First-principles data

RbCoO2 in I-42d, transition: Néel
functional: r2SCAN+U+rVV10 fit to orders, Monte Carlo
Néel temperature by the fit to orders: 643 K

BaCrF4 in C2/m
functional: r2SCAN+U
remark: the magnetic order is undecided
largest atomic moment: 3.03 μB
magnetisation: 0.44 T
lead of parallel spins over the best other order: 0.0 meV per magnetic atom

AgNiPt2O6 in Immm
functional: r2SCAN+U
largest atomic moment: 1.75 μB
magnetisation: 0.10 T
size of the spin polarisation at Fermi level: 100 %
lead of parallel spins over the best other order: 1732 meV per magnetic atom

KOsBr5 in Cmmm
functional: r2SCAN
largest atomic moment: 1.63 μB
magnetisation: 0.00 T
size of the spin polarisation at Fermi level: 0.0 %

SrZrSe3 in Pnma
functional: PBE
formation energy: -1.62 eV/atom

Ca3LaAs3 in R3c
functional: the RPA on formation and cohesion (on PBEsol's orbitals)
remark: from grey As
formation energy by the RPA: -1.37 eV per atom

Hf2NiS in P6_3/mmc
functional: r2SCAN
bulk modulus: 134 GPa

KMoBr4 in Cmcm
functional: r2SCAN+rVV10
computed least direct gap: 1.04 eV

anti-CdCl2-type Cs2O in R-3m
functional: PBEsol
density: 4.61 g/cm³
expt.: density 4.65 g/cm³

ThIn in I4/mmm
functional: PBEsol
volume: 27.3 Å³/atom
expt.: ThIn (Pbcm): volume 29.22 Å³/atom (diffraction)

Li3MnFe4O8 in P1
functional: r2SCAN
formation energy: -1.83 eV/atom

Ni5Pt2O10 in C2/m
functional: r2SCAN+U
magnetic moment: 0.00 μB/atom